Crystal, Symmetry, observed, Method, Result
La6Sn3O2, No. 139, -, SevenNet-0 (machine-learned potential), shear modulus (VRH average) 18.27 GPa; Young's modulus (Voigt–Reuss–Hill average) 49.44 GPa; elastic modulus C11 80.43 GPa; elastic modulus C12 51.45 GPa; elastic modulus C13 37.25 GPa; elastic modulus C33 92.33 GPa
NbOBrI2, No. 5, -, MACE-MPA-0+D3(BJ) (machine-learned potential), shear modulus (VRH average) 12.14 GPa; Young's modulus (Voigt–Reuss–Hill average) 29.61 GPa; νH 0.219
La2RuZn4, No. 129, -, PET-OMat-S (machine-learned potential), shear modulus (VRH average) 34.98 GPa; Young's modulus (Voigt–Reuss–Hill average) 90.71 GPa; elastic modulus C11 115.3 GPa; elastic modulus C12 54.88 GPa; elastic modulus C13 50.77 GPa; elastic modulus C33 125.0 GPa
Al4NPAs2, No. 121, -, PBEsol, shear modulus (VRH average) 49.90 GPa; Young's modulus (Voigt–Reuss–Hill average) 127.7 GPa; elastic modulus C11 143.2 GPa; elastic modulus C12 74.29 GPa; elastic modulus C13 75.16 GPa; elastic modulus C33 133.8 GPa
PtPS, No. 198, -, PET-OMat-S (machine-learned potential), shear modulus (VRH average) 35.86 GPa; Young's modulus (Voigt–Reuss–Hill average) 97.83 GPa; elastic modulus C11 163.3 GPa; elastic modulus C12 98.28 GPa; elastic modulus C44 38.29 GPa; νH 0.364
Mg2B, No. 164, -, PET-MAD-S 1.6 (machine-learned potential), shear modulus (VRH average) 35.11 GPa; Young's modulus (Voigt–Reuss–Hill average) 88.23 GPa; elastic modulus C11 155.8 GPa; elastic modulus C12 30.76 GPa; elastic modulus C13 20.13 GPa; elastic modulus C33 102.9 GPa
KBaSb, No. 216, -, PBEsol, shear modulus (VRH average) 9.79 GPa; Young's modulus (Voigt–Reuss–Hill average) 25.39 GPa; elastic modulus C11 36.75 GPa; elastic modulus C12 12.84 GPa; elastic modulus C44 8.56 GPa
rock-salt PbSe, Fm-3m, "shear modulus = 25.3 GPa (300 K, from measured sound speeds, ultrasonic pulse-echo), Young's modulus = 66.9 GPa (clausthalite), C11 = 123.7 GPa (300 K), C12 = 19.3 GPa (300 K), C44 = 16 GPa (cubic), Poisson's ratio = 0.29 (300 K, from measured sound speeds, ultrasonic pulse-echo)", LDA, shear modulus (VRH average) 32.11 GPa; Young's modulus (Voigt–Reuss–Hill average) 81.74 GPa; elastic modulus C11 154.6 GPa; elastic modulus C12 12.66 GPa; elastic modulus C44 17.66 GPa; νH 0.273